{"formula": "tetragonal VIr", "xc": "HISS+SOC", "remark": "without LO-TO splitting", "highest zone-center phonon frequency [cm-1]": 261}
{"formula": "CsAuCdSe₂", "sg": "Cmme", "case": "ε_biax = -0.75% in the (001) plane", "xc": "PBEsol", "remark": "without LO-TO splitting", "highest zone-center phonon frequency [cm-1]": 232}
{"formula": "CS₂ (carbon bisulfide)", "sg": "R3̄c", "measured": "CS2 (Cmce): highest zone-centre phonon 1530 cm⁻¹ (ATR infrared)", "xc": "LDA", "remark": "without LO-TO splitting", "highest zone-center phonon frequency [cm-1]": 1562}
{"formula": "InAg2Bi", "sg": "Pmmn", "xc": "PBEsol", "remark": "without LO-TO splitting", "highest zone-center phonon frequency [cm-1]": 170}
{"formula": "Ti₂ZrNi₄Sb₄", "sg": "I4̄2m", "case": "sheared by +1.5% between the [100] and [001] axes", "xc": "HSE06", "remark": "without LO-TO splitting", "highest zone-center phonon frequency [cm-1]": 276}
{"formula": "Sr2SnO4", "sg": "Cmce", "case": "-1% biaxial strain in the (100) plane", "xc": "MACE-MPA-0+D3(BJ) (machine-learned potential)", "remark": "without LO-TO splitting", "highest zone-center phonon frequency [cm-1]": 747}
{"formula": "ZnPbF6", "sg": "R-3", "xc": "PBEsol", "remark": "without LO-TO splitting", "highest zone-center phonon frequency [cm-1]": 522}
{"formula": "ZrNb₂Si₆", "sg": "C222", "xc": "PBEsol", "remark": "without LO-TO splitting", "highest zone-center phonon frequency [cm-1]": 393}
{"formula": "Sn₂PbSi₅", "sg": "P4̄2m", "case": "uniaxially strained by -2.25% along [001]", "xc": "HSE06", "remark": "without LO-TO splitting", "highest zone-center phonon frequency [cm-1]": 439}
{"formula": "β-tungsten diphosphide", "case": "ε_biax = -2% in the (001) plane", "measured": "unstrained WP2 (Cmc21): highest zone-centre phonon 550 cm⁻¹ (single crystal, Raman scattering)", "xc": "r2SCAN", "remark": "without LO-TO splitting", "highest zone-center phonon frequency [cm-1]": 556}
{"formula": "Zn₂AlBiO₆", "sg": "R3", "case": "ε_biax = -1% in the (112̄0) plane", "xc": "r2SCAN", "remark": "without LO-TO splitting", "highest zone-center phonon frequency [cm-1]": 639}
{"formula": "full-Heusler MnCo₂Sn", "xc": "HSE06", "remark": "doubtful; without LO-TO splitting", "highest zone-center phonon frequency [cm-1]": 226}
{"formula": "VCoSi", "sg": "F4̄3m", "case": "(001)-plane biaxial strain: +2.4%, cell clamped out of plane", "xc": "r2SCAN", "remark": "without LO-TO splitting", "highest zone-center phonon frequency [cm-1]": 355}
{"formula": "Ca₃SeC₃", "sg": "Cmmm", "case": "[010] axis strained by +1.5%, remaining dimensions unchanged", "xc": "vdW-DF-C09", "remark": "without LO-TO splitting", "highest zone-center phonon frequency [cm-1]": 1649}
{"formula": "AlBP₂", "sg": "R3m", "case": "sheared by +1.2% between the [11̄00] and [0001] axes", "xc": "PBEsol", "remark": "without LO-TO splitting", "highest zone-center phonon frequency [cm-1]": 707}
{"formula": "NaAuZn2Sn", "sg": "I4mm", "xc": "HSE06", "remark": "without LO-TO splitting", "highest zone-center phonon frequency [cm-1]": 173}
{"formula": "LaCoAl5", "sg": "P4/mmm", "xc": "PBEsol", "remark": "without LO-TO splitting", "highest zone-center phonon frequency [cm-1]": 381}
{"formula": "Ta3Mo2", "sg": "R-3m", "xc": "HISS", "remark": "without LO-TO splitting", "highest zone-center phonon frequency [cm-1]": 254}
{"formula": "BaLaTi2O5", "sg": "P4/mmm", "xc": "MACE-MPA-0 (machine-learned potential)", "remark": "without LO-TO splitting", "highest zone-center phonon frequency [cm-1]": 438}
{"formula": "NaSrZnBi", "sg": "F4̄3m", "xc": "vdW-DF2", "remark": "without LO-TO splitting", "highest zone-center phonon frequency [cm-1]": 111}
{"formula": "ZrTiTe₄", "sg": "P2/m", "case": "at a pressure of 1.5 GPa", "xc": "r²SCAN+D3(BJ)", "remark": "without LO-TO splitting", "highest zone-center phonon frequency [cm-1]": 259}
{"formula": "FeGe2", "sg": "I4/mcm", "case": "+2.4% biaxial strain in the (110) plane, other dimensions held", "xc": "PBEsol", "remark": "without LO-TO splitting", "highest zone-center phonon frequency [cm-1]": 276}
{"formula": "Al₄NPSb₂", "sg": "Pm", "xc": "MACE-MPA-0 (machine-learned potential)", "remark": "without LO-TO splitting", "highest zone-center phonon frequency [cm-1]": 582}
{"formula": "In₂Ga₅P₇", "sg": "R3m", "xc": "r2SCAN", "remark": "without LO-TO splitting", "highest zone-center phonon frequency [cm-1]": 387}
{"formula": "Cd₅STe₄", "sg": "I4̄", "case": "sheared by +2.25% between the [001] and [110] axes", "xc": "HSE06", "remark": "without LO-TO splitting", "highest zone-center phonon frequency [cm-1]": 250}
{"formula": "VWCN", "sg": "P3m1", "xc": "PET-OMat-S (machine-learned potential)", "remark": "without LO-TO splitting", "highest zone-center phonon frequency [cm-1]": 713}
{"formula": "MoCo", "sg": "P4/mmm", "case": "+2% biaxial strain in the (001) plane, other dimensions held", "xc": "BEEF-vdW", "remark": "without LO-TO splitting", "highest zone-center phonon frequency [cm-1]": 209}
{"formula": "Zr2MoAu", "sg": "Fm-3m", "xc": "r2SCAN", "remark": "without LO-TO splitting", "highest zone-center phonon frequency [cm-1]": 189}
{"formula": "PdIn₂SnBi", "sg": "P3m1", "case": "in the CuIn₂SnBi lattice", "xc": "r2SCAN", "remark": "without LO-TO splitting", "highest zone-center phonon frequency [cm-1]": 165}
{"formula": "Sc₅Al₂N₇", "sg": "R3̄m", "case": "ε_biax = +0.5% in the (0001) plane", "xc": "PBEsol", "remark": "without LO-TO splitting", "highest zone-center phonon frequency [cm-1]": 707}
{"formula": "LiZrPdGa", "sg": "F4̄3m", "xc": "PBEsol", "remark": "without LO-TO splitting", "highest zone-center phonon frequency [cm-1]": 397}
{"formula": "Hf8CN", "sg": "Fm-3m", "xc": "HSE06", "remark": "without LO-TO splitting", "highest zone-center phonon frequency [cm-1]": 540}